Simulation summary

r2SCANh run on Ti15WS32 (R-3m) finished: volume = 20 Å³/atom
PBEsol run on Hf₂Al₃ (Fdd2) finished: volume = 18 Å³/atom
r2SCAN run on TmSbO₄ (P-1) finished: volume = 12 Å³/atom
r2SCAN+rVV10 run on LiSnP (P6₃mc) finished: volume = 22 Å³/atom
r2SCAN+U+rVV10 run on Magnéli phase V₄O₇ finished: volume = 10 Å³/atom; vs measured: volume = 9.82 Å³/atom (diffraction)
r2SCAN run on YSeS (Immm) finished: volume = 24 Å³/atom
r2SCAN+rVV10 run on NaLaSe₂ (R-3m) finished: volume = 28 Å³/atom
r2SCAN run on Pt₄Si (P4/nmm) finished: volume = 15 Å³/atom
r2SCAN run on TiMoN2 (P63/mmc), no spin finished: volume = 10 Å³/atom
r2SCAN run on La₃BCCl₃ (P2₁/m) finished: volume = 22 Å³/atom; vs measured: volume = 22.15 Å³/atom (diffraction)
r2SCAN run on BaMg₂GaSi (I4mm) finished: volume = 25 Å³/atom
r2SCAN run on BaCu₂Sb₂ (P4/nmm) finished: volume = 24 Å³/atom
r2SCAN run on Li₂₄Nb₇VO₃₂ (R3m) finished: volume = 9 Å³/atom
r2SCAN+D4 run on Hf2AsTe2 (R-3m) finished: volume = 26 Å³/atom
vdW-DF3-opt2 run on YTe₃ (Cmcm) finished: volume = 30 Å³/atom
r2SCAN run on Fe₅Ge (C2/m) finished: volume = 12 Å³/atom
r2SCAN run on In₂₄HfSi₂₃O₇₂ (P312), spin polarisation off finished: volume = 14 Å³/atom
r2SCAN+rVV10 run on Mg2PtAl (P63/mmc) finished: volume = 18 Å³/atom
r2SCAN run on BaY2NiO5 (Immm) finished: volume = 14 Å³/atom; vs measured: volume = 13.63 Å³/atom (294 K, diffraction)
r2SCAN+rVV10 run on scheelite-type SrMoO₄ finished: volume = 14 Å³/atom; vs measured: volume = 14.64 Å³/atom (298 K, diffraction)
r2SCAN run on GdIr2Ga2 (P4/nmm) finished: volume = 18 Å³/atom
r2SCAN run on Ta₃C₂ (R-3m) finished: volume = 13 Å³/atom
r2SCAN run on SrAg₂Se₂ (P-3m1) finished: volume = 25 Å³/atom
r2SCAN+rVV10 run on Ca2SeS (I-42d) finished: volume = 33 Å³/atom